DFT results

compound & space group & case & method & remark & result & experimental value \\
\hline
tetragonal Co$_{3}$NiHf$_{8}$ & P4/mmm, #123 & +1.5% biaxial strain in the (001) plane & GGA-PBEsol & - & density of states within about 0.4 eV of the Fermi level 1.030 states/eV per atom; spin polarisation near the Fermi level -9.29 %; largest spin moment on one atom 0.550 μB; energy relative to the unstrained cell 5.161 meV/atom; mean in-plane stress, positive in tension 3.303 GPa & - \\
cubic Cu$_{4}$As$_{6}$N$_{12}$O & I$\bar{4}$3m, #217 & at 3 GPa & r²SCAN & doubtful: the average over energy may be far from the value at the Fermi level itself, and can even change the other way & density of states within about 0.4 eV of the Fermi level 0.470 states/eV per atom; spin polarisation near the Fermi level -61.31 % & - \\
trigonal In$_{2}$PdNi$_{2}$ & P3m1, #156 & - & HSE & without LO-TO splitting & highest zone-center phonon 256 cm⁻¹ & - \\
orthorhombic Mg$_{4}$CaBaP$_{4}$ & Cmmm, #65 & - & LDA & doubtful: it includes the strain energy of another functional's geometry & formation energy -0.86 eV per atom & - \\
trigonal GaInSe$_{2}$ & P3m1, #156 & - & MACE-MPA-0+D3(BJ) (machine-learned potential) & - & shear modulus (Hill average) 18.28 GPa; Young's modulus (Hill average) 45.83 GPa; elastic constant C11 76.31 GPa; elastic constant C12 26.90 GPa; elastic constant C13 10.24 GPa; elastic constant C33 45.79 GPa & - \\
tetragonal BiScTe & P4/nmm, #129 & - & HISS & - & bulk modulus 66 GPa & - \\
tetragonal In$_{3}$AgAu$_{3}$Sb$_{2}$ & I$\bar{4}$m2, #119 & -3% biaxial strain in the (110) plane & r²SCAN & - & lattice constant a 4.762 Å; lattice constant c 18.84 Å; density 10.03 g/cm³; mean distance to the nearest neighbour 2.807 Å; shortest distance from Sb to its first shell of neighbours 2.828 Å; longest distance from Sb to its first shell of neighbours 3.498 Å & - \\
monoclinic AgGe$_{2}$Te$_{3}$ & C2/c, #15 & +2% biaxial strain in the (010) plane & GGA-PBEsol & - & density of states within about 0.4 eV of the Fermi level 0.439 states/eV per atom; energy relative to the unstrained cell 5.863 meV/atom; mean in-plane stress, positive in tension 1.911 GPa & - \\
TiCrPd4 & C2/m & - & LDA & not the ground state & density of states within about 0.2 eV of the Fermi level 0.773 states/eV per atom; spin polarisation near the Fermi level 5.28 %; largest spin moment on one atom 2.546 μB & - \\
B-Ta$_{2}$O$_{5}$ & C2/c, #15 & - & GW (G0W0 from r²SCAN) & - & theoretical smallest direct gap 4.926 eV & Ta2O5 (Amm2): band gap 4.0 eV (powder, diffuse reflectance) \\
tetragonal CdRbCl$_{2}$Br & P4/mmm, #123 & - & CHGNet 0.3.0 (machine-learned potential) & - & volume 31.6 Å³ per atom & - \\
monoclinic B$_{2}$S$_{2}$O$_{9}$ & C2, #5 & at 3 GPa & r²SCAN+D3(BJ) & - & electron effective mass 0.64 electron masses & - \\